Simulation summary

At the DFT-HSE06 level, 1T-Li2NiO2 (120° spiral spin structure) shows a magnetization M of 0.0 μ_B/atom. At the DFT-r2SCAN level, Cu2GeSb2 (space group I-42d) shows a ρ of 6.351 g/cc, a mean NN distance of 2.581 Å, an a of 7.190 Å, a unit-cell edge length c of 8.968 Å and an average of the 5 shortest interatomic distances from the Sb site of 2.600 Å. At the PBEsol+DMFT level, OsRhPtNi (space group Pmmm) shows a maximum dynamically screened moment of a d shell in the paramagnetic state of 0.131 μ_B, a largest instantaneous d-electron local moment of 1.263 μ_B and a quasiparticle mass enhancement of 1.168. At the SevenNet-0 (machine-learned potential) level, BaSiSb2O8 (space group C2/m) shows a bulk modulus of 52 GPa. According to PET-OMat-S (machine-learned potential), intermetallic Ag5Zn3 (space group Amm2) has a formation energy per atom of 0.0 eV/atom. At the PBEsol+DMFT level, FePtNi14 (space group Amm2) (-1.5% biaxial strain in the (100) plane) shows a maximum dynamically screened moment of a d shell in the paramagnetic state of 2.512 μ_B and a largest instantaneous d-electron local moment of 2.760 μ_B. At the r2SCAN+D4 level, SbCl5 (space group P63/mmc) shows an average volume per atom of 31 Å³/atom. In experiments on it, the volume is 32.43 Å³/atom (diffraction). According to DFT-PBEsol, MgAu2Ga (space group Fm-3m) has a formation energy per atom of -0.4 eV/atom. According to DFT-r2SCAN, LaPdAs (space group P-6m2) has a θ_D from elastic constants of 272.0 K. According to DFT (LDA), C15H7Cl2N4O2 (space group P21/c) (under 0.5 GPa) has a m_h* (harmonic average over directions) of 1.104 m₀. According to DFT-r2SCAN, gallium aluminum phosphide (Ga4AlP5) (space group I-4m2) (under 1.5 GPa) has a median photon energy hν for optical transitions of 5.033 eV. According to GAM, silver uranium fluoride (Ag2UF6) (space group P-62m) has a formation energy per atom of -2.7 eV/atom. According to SevenNet-l3i5 (machine-learned potential), intermetallic Fe3Ni5 (space group Cmmm) has a formation energy per atom of -0.1 eV/atom. According to DFT (LDA), intermetallic Sc4CoCu3 (space group P4/mmm) ((001) plane strained biaxially by -3.6%) has an average volume per atom of 15 Å³/atom. According to PBEsol+U, a 2D sheet of NpSO5 has a largest atomic spin magnetic moment of 0.776 μ_B. According to DFT-r2SCAN, Al5P2AsSb2 (space group R3m) (21% unlike-species pairs, R3m ordering) has a formation energy per atom of -0.4 eV/atom. According to PET-OMAD-S (machine-learned potential), MgCu8 (space group I4/mmm) has a Hill shear modulus of 50.09 GPa, an aggregate Young's modulus Y (VRH) of 133.2 GPa, a C11 of 217.1 GPa, a C12 of 59.22 GPa, a C13 of 113.1 GPa and a C33 of 165.6 GPa. According to r2SCAN+rVV10, strontium iron nitride (SrFeN2) (space group Cmce) (ε_biax = +2.25% in the (100) plane, all other strains zero) has a N(E) within ~0.4 eV of E_F of 0.613 states/eV per atom. At the DFT-PBEsol level, barium mercury sulfide (Ba2HgS3) (space group Pnma) shows a calculated E_g of 1.4 eV. At the GLLB-SC level, TlPbI2Br (space group Pmmm) (under 1 GPa) shows a conduction-band effective mass of 0.60 m₀. At the r2SCAN+D3(BJ) level, V2TeSe6 (space group P-31m) shows a formation energy per atom of -0.5 eV/atom. At the PET-OMat-S (machine-learned potential) level, Ba2SrIn2As4 (space group C2/m) (+0.8% biaxial strain in the (001) plane) shows an average volume per atom of 31 Å³/atom. At the DD-r2SCANH level, C10Br8 (space group P21/c) shows a calculated direct gap E_g,dir of 3.713 eV. According to DFT (LDA), C15H10O2 (space group P-1) (at 2 GPa) has an average volume per atom of 8 Å³/atom. As measured, C15H10O2 (P-1) at ambient pressure has a volume of 9.78 Å³/atom (296 K, diffraction). According to rVV10, cesium titanium sulfide (CsTiS2) (space group R3m) has a formation energy per atom of -1.4 eV/atom. At the DFT-HSE06 level, MgZn5S6 (space group C222) (-3% uniaxial strain along [001], other dimensions held) shows a conduction-band effective mass of 0.21 m₀. According to DFT-r2SCAN, YAlGeO5 (space group Pbam) (sheared by +1.12% between the [100] and [001] axes) (remark: doubtful) has a m_h* (harmonic average over directions) of 1.771 m₀. At the r2SCAN+rVV10 level, scandium nickel aluminum oxide (Sc2NiAlO6) (space group R3) shows a magnetization M of 0.1 μ_B/atom. At the DFT-PBEsol level, YScInN3 (space group Imm2) (-1.5% uniaxial strain along [001]) shows a m_h* (harmonic average over directions) of 0.560 m₀, a strain energy of 2.759 meV per atom and a σ (uniaxial, tension positive) of -4.525 GPa. According to BKS (force field), orthorhombic tridymite (SiO2) (space group C2221) has an average volume per atom of 15 Å³/atom. As measured, it has a volume of 15.08 Å³/atom (diffraction). According to HSE06+D3, C8H10 (space group P21/c) has an a of 5.490 Å, a lattice parameter b of 14.64 Å, a unit-cell edge length c of 8.731 Å, a ρ of 1.122 g/cc, a mean NN distance of 1.104 Å and an angle β between the conventional lattice vectors a and c of 116.4 deg. In experiments on it, a = 5.614, b = 14.97 Å (160 K, X-ray diffraction, on the paper's own axes). According to DFT-r2SCAN, AuNiS2 (space group P63/mmc) has a N(E) within ~0.2 eV of E_F of 0.598 states/eV per atom and an energy per atom referenced to the C2/c structure of -30.11 meV per atom.